DFT results

[r2SCAN meta-GGA] tetragonal NaAlSi (P4/nmm): unit-cell parameter a = 4.105 Å, lattice parameter c = 7.308 Å; vs lab value: a = 4.122, c = 7.363 Å (anti-PbFCl type, single crystal, single-crystal XRD)
[DFT (PBEsol)] GaAl5N3P3 (Cm), S substituting for N (site 3 of 3), 1 in 9: unit-cell parameter a = 12.81 Å, unit cell dimension b = 3.518 Å, lattice parameter c = 8.572 Å, average nearest-neighbor distance at the 4-coordinate dopant site = 2.382 Å, atomic volume change ΔΩ/Ω_0 = 4.353 %
[DFT (PBEsol)] orthorhombic Ta₅Si₃ (Fmmm): unit-cell parameter a = 9.201 Å, unit cell dimension b = 9.201 Å, lattice parameter c = 11.82 Å
[DFT (PBE)] FePtGeSi (P21) (remark: doubtful): unit-cell parameter a = 4.722 Å, unit cell dimension b = 4.651 Å, lattice parameter c = 5.159 Å, D_calc = 10.31 g/cm3, avg. NN distance r_NN = 2.331 Å, lattice parameter β (conventional cell) = 91.23 degrees
[DFT (PBEsol)] rhombohedral TiSn₃S₈ (R3̄m), I_S (next to 3 Sn), 6.25% I: unit-cell parameter a = 7.413 Å, lattice parameter c = 17.36 Å, average nearest-neighbor distance at the 3-coordinate dopant site = 2.979 Å, atomic volume change ΔΩ/Ω_0 = 3.538 %
[DFT (PBEsol)] O3-NaScO2 (R-3m): unit-cell parameter a = 3.146 Å, lattice parameter c = 16.24 Å, D_calc = 3.576 g/cm3, avg. NN distance r_NN = 2.199 Å, min. internuclear distance = 2.123 Å; vs lab value: a = 3.166, c = 16.27 Å (diffraction)
[DFT (PBEsol)] NiSi, (010) thin film, about 10 Å thick: unit-cell parameter a = 2.966 Å, unit cell dimension b = 4.686 Å, avg. NN distance r_NN = 2.311 Å, thickness excluding van der Waals radii = 8.133 Å
[DFT (PBEsol)] rhombohedral SiGe (R3m), Bi_Ge (site 3 of 5), 1 in 20: unit-cell parameter a = 3.954 Å, lattice parameter c = 48.24 Å, average nearest-neighbor distance at the 4-coordinate dopant site = 2.645 Å, atomic volume change ΔΩ/Ω_0 = 1.486 %